DFT results

r2SCAN meta-GGA predicts that HgTeO3 in P-1 has a theoretical bandgap energy of 2.62 eV.
r2SCAN meta-GGA predicts that Hf2MoSi2 in #127 has a compression modulus of 183 GPa.
anisotropic Eliashberg theory in PBEsol predicts that In3S4 in #227 has an anisotropic Eliashberg Tc of 10.1 K.
Ziman's formula (on r2SCAN's electron-phonon coupling, with PBEsol's spin-orbit correction) gives La3BiO in Pm-3m a temperature coefficient of the phonon-limited resistivity at 300 K of 0.347 % per K.
r2SCAN meta-GGA gives CaBe2As2 in #164 a crystal density of 3.92 g/cm^3, a formation energy with respect to competing phases of -105 meV atom⁻¹ and a cohesive energy Ec of 3.84 eV atom⁻¹.
r2SCAN+U with the gap of HSE06, with independent particles gives Ba2GdCu3O6 in #123 an imaginary refractive index k of the film at 248 nm of 0.39 and an index of refraction of the film at 248 nm of 2.48.
r2SCAN meta-GGA gives BaCuSiTe3 in #7 a theoretical bandgap energy of 1.77 eV. Measurements on BaCuSiTe3 (monoclinic) find a band gap of 1.65 eV.
the Wannier-Mott model (on r2SCAN's masses and permittivity) predicts that ZrCoBi in #216 has an excitonic binding energy EB from the Mott–Wannier model of 0.0498 eV and a Wannier-Mott exciton radius of 7.8 Å.
Boltzmann equation in r2SCAN predicts that Ag2MgSnSe4 in #111 has a r2SCAN BTE mode-averaged phonon linewidth normalized by frequency at 300 K of 8.03 %.
r2SCAN meta-GGA gives Sc3Zn3N in #227 a compression modulus of 112 GPa.
DD-RSH-CAM with spin-orbit coupling gives In3GaP4 in #215 a theoretical bandgap energy of 1.58 eV. As measured, In0.75Ga0.25P (P63mc) has a band gap of 1.6 eV (nanostructure, 10 K, photoluminescence assigned to band-to-band emission).
HSEsol predicts that MgZn3S4 in #215 has a theoretical Eg^dir of 3.50 eV, a crystal density of 3.61 g/cm^3 and a formation energy with respect to competing phases of 26 meV atom⁻¹. In the lab, Zn0.75Mg0.25S (alloy, P63mc) shows a band gap of 3.95 eV (film, 300 K, optical transmission).
phonons alone in r2SCAN, at 300 K gives Ag3Al4 in #166 a r2SCAN electron mean free path at 300 K, including any spin-orbit correction of 16.9 nm and an intrinsic (phonon-limited) resistivity ρe-ph at T = 300 K (r²SCAN plus SOC correction, if any) of 6.83 μΩ-cm.
r2SCAN meta-GGA gives Sc2VRe3 in #166 a crystal density of 11.46 g/cm^3, a formation energy with respect to competing phases of -7 meV atom⁻¹, a cohesive energy Ec of 6.24 eV atom⁻¹ and a DOS at EF of 0.58 per eV per atom.
strained cells' levels (r2SCAN, without spin-orbit coupling) gives calcite-type gallium orthoborate a deformation potential Ξ of the conduction band of 12.4 eV.
rev-vdW-DF2 gives MgZr2 in #166 an E_f of 0.04 eV atom⁻¹.